{"formula": "Cu₃Ni₃Sn₂", "sg": "Pm, #6", "case": "-0.75% uniaxial strain parallel to [001]", "xc": "RPBE", "near-Fermi-level density of states (DOS, window half-width ≈ 0.2 eV) [states/eV per atom]": 0.511}
{"formula": "Ge₂NiRu", "sg": "P2₁/m, #11", "case": "biaxially strained by +1.2% in the (001) plane", "xc": "GGA-PBE", "near-Fermi-level density of states (DOS, window half-width ≈ 0.2 eV) [states/eV per atom]": 0.415}
{"formula": "NNb", "sg": "Fm-3m, #225", "xc": "PW91", "remark": "doubtful", "near-Fermi-level density of states (DOS, window half-width ≈ 0.2 eV) [states/eV per atom]": 0.462}
{"formula": "CoGeTi", "sg": "P-62m, #189", "xc": "GGA-PBEsol", "near-Fermi-level density of states (DOS, window half-width ≈ 0.2 eV) [states/eV per atom]": 0.812, "spin polarisation of the electronic states near the Fermi level [%]": 6.23, "largest on-site spin moment [μB]": 0.129}
{"formula": "GdGe₂Mn₂", "sg": "I4/mmm, #139", "xc": "LDA (VWN)", "near-Fermi-level density of states (DOS, window half-width ≈ 0.2 eV) [states/eV per atom]": 0.652, "spin polarisation of the electronic states near the Fermi level [%]": -24.10, "largest on-site spin moment [μB]": 6.875, "experiment": "ordered moment = 7 μB (polycrystal, for Gd, 5 K, hot-neutron powder diffraction)"}
{"formula": "C₃Si₅", "sg": "Cm, #8", "case": "at a pressure of 8 GPa", "xc": "DFT-LDA", "near-Fermi-level density of states (DOS, window half-width ≈ 0.2 eV) [states/eV per atom]": 0.303}
{"formula": "BRe₃", "sg": "Cmcm, #63", "case": "+2% uniaxial strain parallel to [100]", "xc": "AM05", "near-Fermi-level density of states (DOS, window half-width ≈ 0.2 eV) [states/eV per atom]": 0.588}
{"formula": "AsGa₂InSb₂", "sg": "I-4m2, #119", "xc": "GGA-PBEsol", "near-Fermi-level density of states (DOS, window half-width ≈ 0.2 eV) [states/eV per atom]": 0.386}
{"formula": "rock-salt TiN", "sg": "Fm-3m", "case": "+2% biaxial strain in the (001) plane, other dimensions held", "xc": "SCAN", "near-Fermi-level density of states (DOS, window half-width ≈ 0.2 eV) [states/eV per atom]": 0.439, "average electron speed at the Fermi level [10⁵ m/s]": 6.904}
{"formula": "O₅TiW", "sg": "Amm2, #38", "case": "+1.6% uniaxial strain parallel to [010]", "xc": "BLYP", "near-Fermi-level density of states (DOS, window half-width ≈ 0.2 eV) [states/eV per atom]": 0.086, "energy difference ΔE with respect to the unstrained lattice [meV/atom]": 3.062, "applied uniaxial stress (σ > 0 for tension) [GPa]": 4.476}
{"formula": "oP10-B₄Fe", "case": "biaxially strained by -1.5% in the (010) plane", "xc": "GGA-PBE", "near-Fermi-level density of states (DOS, window half-width ≈ 0.2 eV) [states/eV per atom]": 0.304}
{"formula": "OsCoSb4", "sg": "P2/m", "xc": "GGA-PBE", "remark": "doubtful", "near-Fermi-level density of states (DOS, window half-width ≈ 0.2 eV) [states/eV per atom]": 0.172}
{"formula": "MoSi₆TaV", "sg": "P2, #3", "case": "+2.4% biaxial strain in (001), no Poisson relaxation", "xc": "r²SCAN", "near-Fermi-level density of states (DOS, window half-width ≈ 0.2 eV) [states/eV per atom]": 0.411}
{"formula": "Ag₃Cu₃Sn₂", "sg": "Pm, #6", "case": "biaxially strained by +1.5% in the (001) plane", "xc": "GGA-PBEsol", "near-Fermi-level density of states (DOS, window half-width ≈ 0.2 eV) [states/eV per atom]": 0.286, "mean biaxial stress (tension positive) [GPa]": 2.397}
{"formula": "rock-salt InSb", "case": "-0.5% uniaxial strain parallel to [111]", "xc": "GGA-PBE", "remark": "doubtful: the k-mesh, or the interpolation on it, may be too coarse", "near-Fermi-level density of states (DOS, window half-width ≈ 0.2 eV) [states/eV per atom]": 0.619, "average electron speed at the Fermi level [10⁵ m/s]": 9.999}
{"formula": "Si₄TiV", "sg": "Amm2, #38", "case": "biaxially strained by -2.4% in the (010) plane", "xc": "GGA-PBEsol", "remark": "doubtful: the k-mesh, or the interpolation on it, may be too coarse", "near-Fermi-level density of states (DOS, window half-width ≈ 0.2 eV) [states/eV per atom]": 0.524}
{"formula": "CoFe", "sg": "P2₁/m, #11", "xc": "r²SCAN", "near-Fermi-level density of states (DOS, window half-width ≈ 0.2 eV) [states/eV per atom]": 0.560, "spin polarisation of the electronic states near the Fermi level [%]": -52.71, "largest on-site spin moment [μB]": 2.824, "experiment": "Fe0.5Co0.5 (B2, Pm-3m): ordered moment = 3 μB (for Fe, ordered alloy, approximate value, polarised neutron diffraction)"}
{"formula": "Co₄GeMn₂Sb", "sg": "R-3m, #166", "xc": "GGA-PBEsol", "near-Fermi-level density of states (DOS, window half-width ≈ 0.2 eV) [states/eV per atom]": 0.411, "spin polarisation of the electronic states near the Fermi level [%]": 18.90, "largest on-site spin moment [μB]": 3.094}
{"formula": "ordered Si₂.₅Ge₀.₅C₂", "sg": "Imm2, #44", "xc": "r²SCAN", "near-Fermi-level density of states (DOS, window half-width ≈ 0.2 eV) [states/eV per atom]": 0.070}
{"formula": "HfN₃TiZr", "sg": "P3m1, #156", "case": "+0.8% uniaxial strain parallel to [11-20]", "xc": "AM05", "near-Fermi-level density of states (DOS, window half-width ≈ 0.2 eV) [states/eV per atom]": 0.337}
{"formula": "ordered PtGe₀.₂₅Si₀.₇₅", "sg": "Pm, #6", "case": "-2.4% uniaxial strain parallel to [100]", "xc": "GGA-PBEsol", "near-Fermi-level density of states (DOS, window half-width ≈ 0.2 eV) [states/eV per atom]": 0.233, "energy difference ΔE with respect to the unstrained lattice [meV/atom]": 5.264, "applied uniaxial stress (σ > 0 for tension) [GPa]": -4.645}
{"formula": "PbWS3Se", "sg": "P3m1", "case": "on the lattice of SnWS3Se", "xc": "rev-vdW-DF2", "near-Fermi-level density of states (DOS, window half-width ≈ 0.2 eV) [states/eV per atom]": 0.662}
{"formula": "Au₃In₃Ti₂", "sg": "Amm2, #38", "case": "at a pressure of 6 GPa", "xc": "GGA-PBE", "near-Fermi-level density of states (DOS, window half-width ≈ 0.2 eV) [states/eV per atom]": 0.622}
{"formula": "CaF2-type NiSi₂", "xc": "r²SCAN", "near-Fermi-level density of states (DOS, window half-width ≈ 0.2 eV) [states/eV per atom]": 0.266, "average electron speed at the Fermi level [10⁵ m/s]": 6.688}